Sc₅Ir₃ (P-1, triclinic) was studied in r2SCAN meta-GGA, where its lattice constant a equals 5.858 Å, its b equals 7.435 Å and its lattice constant c equals 7.856 Å.
C incorporated on the B sublattice (C_B) in YMn₂B₂ (I4/mmm, tetragonal) (1 in 10) was studied in r2SCAN meta-GGA, where its lattice constant a equals 3.573 Å, its lattice constant c equals 9.962 Å, its mean dopant-site bond length (CN = 4) equals 1.980 Å and its ΔV/V (per-atom volumes) equals -0.997 %.
Experimentally, KAsF6 (R-3m) has a = 7.352, c = 7.235 Å (diffraction). Within HSE06 hybrid DFT, potassium hexafluoroarsenate (KAsF₆) (R-3m, rhombohedral) is found to have a lattice constant a of 7.529 Å, a lattice constant c of 7.356 Å, a density of 3.146 g/cm3, an average nearest-neighbor distance of 1.886 Å and a min. internuclear distance of 1.734 Å.
Within r2SCAN meta-GGA, Cu₂ZnO₄ (R3m, rhombohedral) is found to have a lattice constant a of 5.849 Å and a lattice constant c of 14.35 Å.
Within r2SCAN meta-GGA, SrPt₃P (C2/m, monoclinic) is found to have a lattice constant a of 8.256 Å, a b of 8.253 Å and a lattice constant c of 5.413 Å.
La₆Ge₃I₅ (P-1, triclinic) was studied in r2SCAN meta-GGA, where its lattice constant a equals 4.464 Å, its b equals 10.03 Å and its lattice constant c equals 12.16 Å.
N incorporated on the O sublattice (N_O) in Ba₂UNiO₆ (Fm-3m, cubic) (1 in 18) was studied in DFT (PBEsol), where its lattice constant a equals 8.227 Å, its mean dopant-site bond length (CN = 2) equals 1.972 Å and its ΔV/V (per-atom volumes) equals -0.859 %.
Na incorporated on the Sr sublattice (Na_Sr) (5-fold site) in Sr₂HgP₂ (Cmc2₁, orthorhombic) (25% Na) was studied in r2SCAN meta-GGA, where its lattice constant a equals 4.296 Å, its lattice constant c equals 7.504 Å and its ΔV/V (per-atom volumes) equals -0.257 %.
Within r2SCAN meta-GGA, Ru₂RhPt (P4mm, tetragonal) is found to have a lattice constant a of 2.698 Å, a lattice constant c of 7.715 Å, a density of 14.79 g/cm3, an average nearest-neighbor distance of 2.660 Å and a min. internuclear distance of 2.630 Å.
Te incorporated on the Br sublattice (Te_Br) (next to 2 Ca and 1 Mn) in a sheet of Ca₂MnBr₆ (1 in 18) was studied in r2SCAN meta-GGA, where its lattice constant a equals 4.120 Å, its b equals 21.46 Å, its distance between the outermost atomic planes equals 3.433 Å, its mean dopant-site bond length (CN = 3) equals 2.960 Å and its per-atom area change ΔA/A0 equals 0.304 %.
Mg incorporated on the Al sublattice (Mg_Al) in Cu₂InAlO₄ (Imm2, orthorhombic) (1 in 4) was studied in r2SCAN meta-GGA, where its lattice constant a equals 3.100 Å, its b equals 22.77 Å, its lattice constant c equals 5.415 Å, its mean dopant-site bond length (CN = 6) equals 2.093 Å and its ΔV/V (per-atom volumes) equals 1.567 %.
Bi incorporated on the Se sublattice (Bi_Se) in chalcopyrite CuBSe₂ (5% Bi) was studied in r2SCAN meta-GGA, where its lattice constant a equals 5.320 Å, its lattice constant c equals 9.736 Å, its mean dopant-site bond length (CN = 2) equals 2.333 Å and its ΔV/V (per-atom volumes) equals 1.931 %.
Ga incorporated on the Ge sublattice (Ga_Ge) in MnGe₂ (I4/mcm, tetragonal) (1 in 16) was studied in DFT (PBEsol), where its lattice constant a equals 5.861 Å, its lattice constant c equals 4.938 Å, its mean dopant-site bond length (CN = 15) equals 2.888 Å and its ΔV/V (per-atom volumes) equals 0.313 %.
Within r2SCAN meta-GGA, Ga₄Al₄N₅As₃ (Cm, monoclinic) is found to have a lattice constant a of 11.40 Å, a b of 6.898 Å and a lattice constant c of 8.256 Å.
Within r2SCAN meta-GGA, CrRhAs (P31m) (remark: not the ground state) is found to have a lattice constant a of 6.476 Å and a lattice constant c of 3.722 Å.
Within DFT (PBEsol), Zn incorporated on the Fe sublattice (Zn_Fe) (site 2 of 3) in Hf₆Fe₅Rh (C2/m, monoclinic) (1 in 10) is found to have a lattice constant a of 7.695 Å, a b of 13.30 Å, a lattice constant c of 4.435 Å, a mean dopant-site bond length (CN = 8) of 2.745 Å and a ΔV/V (per-atom volumes) of 1.405 %.